First-principles data

Crystal & Space group & System & Functional & Remark & Computed E$_{gap}$ [eV] & experimental value \\
\hline
Pb$_3$As$_2$O$_8$ & #12 & with the lattice vectors of Pb$_3$P$_2$O$_8$ & TM & - & 3.29 & - \\
ZnAl2O4 spinel & Fd-3m & +3.6% biaxial strain in the (111) plane, other dimensions held & PBEsol & - & 3.22 & - \\
ordered Mg$_{0.25}$Cd$_{0.25}$Zn$_{0.5}$O & #119 & - & TPSS & - & 0.31 & - \\
TaRu$_2$ & #181 & at 2 gigapascals & PBEsol & - & 0.00 & - \\
Nb6GaGe & Pm-3 & - & M06-SX & - & 0.00 & - \\
Ba$_2$CuAg$_3$O$_4$ & #12 & -1.2% (001) biaxial strain & rev-vdW-DF2 & - & 1.74 & - \\
Ba$_3$Nb$_2$HfO$_9$ & #164 & - & PBEsol & - & 0.00 & - \\
Ag7Al3 & C2/m & +1.5% shear strain between [001] and [010] & PBEsol & - & 0.00 & - \\
C$_{12}$H$_{16}$NiO$_2$S$_8$ & #2 & - & HSE06+D3(BJ) & - & 0.96 & - \\
gamma′-Ni$_3$Al & - & +1.6% strain along the [111] axis, no transverse cell relaxation & HSE06 & - & 0.00 & unstrained Ni3Al (Cu3Au type, Pm-3m): band gap 0 eV (a metal, no gap) \\
stannite Cu2CdSnS4 & I-42m & +1% uniaxial strain along [100], other dimensions held & HSE06 & - & 1.21 & unstrained Cu2CdSnS4 (stannite, I-42m): band gap 1.29 eV (direct) \\
montroydite (HgO) & - & -1.6% (010) biaxial strain & LDA & doubtful: it relaxed to a cell whose proportions differ from the given one's by over 8% & 0.41 & unstrained HgO (Pnma): band gap 2.2 eV (at an unstated temperature) \\
V$_6$AlSn & #200 & - & LDA & - & 0.00 & - \\
ordered Cd$_{0.25}$Hg$_{0.5}$Zn$_{0.25}$Te & #82 & +0.8% (001) biaxial strain & PBEsol & - & 0.00 & - \\
Ba$_6$SnO$_8$ & #225 & -3% (001) biaxial strain & SCAN0 & - & 3.58 & - \\
ordered Hf$_{0.25}$Zr$_{0.75}$N & #12 & under uniaxial strain of +1.5% in the [100] direction & PBEsol & - & 0.00 & - \\
defect chalcopyrite HgGa$_2$Se$_4$ & #82 & - & HSE06@PBE & - & 1.77 & band gap 1.95 eV (defect chalcopyrite, 298 K) \\
SrSc$_2$O$_4$ & #12 & - & vdW-DF2 & - & 3.19 & - \\
CaMgHg2Al2 & P-3m1 & - & TM & - & 0.00 & - \\
ZrNb$_5$Ir$_2$ & #115 & - & PBEsol & - & 0.00 & - \\
C$_{28}$H$_{16}$N$_2$ & #15 & at 6 gigapascals & SCC-DFTB+LJ (tight binding) & - & 1.79 & - \\
Bi2AsSe2 & C2/m & at 8 GPa & HSE06+D3(BJ) & - & 0.00 & - \\
Zr$_8$Nb & #139 & - & HSE06 & - & 0.00 & - \\
ordered Hf$_{0.5}$Zr$_{0.5}$V$_2$MoC$_3$ & #6 & with the lattice vectors of HfZrTa$_4$Mo$_2$C$_6$ & r²SCAN & - & 0.00 & - \\
C$_{16}$H$_{11}$BrO & #14 & - & TASK & - & 2.35 & - \\
C40 TiSi$_2$ & - & at 3 gigapascals & HSE06 & - & 0.00 & TiSi2 (Fddd) at ambient pressure: band gap 0 eV (a metal, no gap) \\
ordered Ta$_{0.5}$Nb$_{0.5}$Ir$_5$ & #12 & - & HSE06 & - & 0.00 & - \\
Cu2In3Sb2 & C2/m & - & HSE06 & - & 0.00 & - \\
Ba2ZnBi2 & Cmc21 & on the lattice of Ba2CdBi2 & HSE06 & - & 0.28 & - \\
Pb$_3$ZrTi$_2$O$_9$ & #65 & at 6 gigapascals & GW (G0W0@HSE06) & - & 3.42 & - \\
Ti$_4$MnCu & #123 & - & HSE06 & - & 0.00 & - \\
C$_6$H$_2$Ga$_2$Cl$_2$O$_4$ & #2 & - & HSE06+D3 & - & 2.22 & - \\